Formula	Case	Theory	Remark	Maximum zone-center phonon frequency (no LO-TO splitting) [cm⁻¹]	observed
wurtzite ZnO	shear strain of +1.5% between the [1-100] and [11-20] directions	PET-OMat-S (machine-learned potential)	without LO-TO splitting	513	ZnO (P63mc): highest zone-centre phonon = 552 cm⁻¹ (the silent B1 mode, at 10 K, by inelastic neutron scattering, on a single crystal)